Computed values

monoclinic ordered Ge0.8Si0.2C (Cm), uniaxial strain ε = +0.5% along [010] by PBEsol (remark: doubtful) => density of states within about 0.2 eV of the Fermi level 0.123 states/eV per atom
monoclinic Sb2RuTiO6 (C2/m) by r2SCAN => density of states within about 0.2 eV of the Fermi level 0.165 states/eV per atom
cubic W3Fe (Fm-3m) by AM05 => density of states within about 0.2 eV of the Fermi level 0.630 states/eV per atom, mean Fermi velocity 3.091 10⁵ m/s, spin polarisation near the Fermi level 21.59 %, largest spin moment on one atom 1.956 μB
tetragonal Sn2AgLaMg (I-4m2) by optB88-vdW => density of states within about 0.2 eV of the Fermi level 0.611 states/eV per atom
tetragonal Ru8Si (I4/mmm), uniaxial strain ε = +1.2% along [110] by PBEsol => density of states within about 0.2 eV of the Fermi level 0.926 states/eV per atom, energy relative to the unstrained cell 1.950 meV/atom, uniaxial stress, positive in tension 3.830 GPa
monoclinic Cu5Co (P2/m), keeping the AlCu5 lattice by optB86b-vdW => density of states within about 0.2 eV of the Fermi level 0.657 states/eV per atom, spin polarisation near the Fermi level -52.58 %, largest spin moment on one atom 1.307 μB
monoclinic Sn2NbS6 (C2/m) by PBEsol => density of states within about 0.2 eV of the Fermi level 0.221 states/eV per atom
NbCo2NiSi5 (P3m1), on the lattice of HfCo2NiSi5 by r2SCAN => density of states within about 0.2 eV of the Fermi level 0.232 states/eV per atom
monoclinic Ta2Se3 (P2_1/m), uniaxial strain ε = +1% along [100] by TPSS => density of states within about 0.2 eV of the Fermi level 0.421 states/eV per atom
tetragonal Co5Fe3Mn2 (P4/mmm), at 3 gigapascals by PBEsol => density of states within about 0.2 eV of the Fermi level 1.369 states/eV per atom, spin polarisation near the Fermi level 27.67 %, largest spin moment on one atom 2.033 μB
tetragonal Al2NiIr2MnHf2 (P-4m2) by LDA => density of states within about 0.2 eV of the Fermi level 0.526 states/eV per atom
cubic Fe3Ge (Fm-3m) by WC => density of states within about 0.2 eV of the Fermi level 0.738 states/eV per atom, mean Fermi velocity 2.844 10⁵ m/s, spin polarisation near the Fermi level -21.74 %, largest spin moment on one atom 2.556 μB [experiment: Fe3Ge (Pm-3m): ordered moment = 2.2 μB (for Fe, magnetization and Mossbauer spectroscopy)]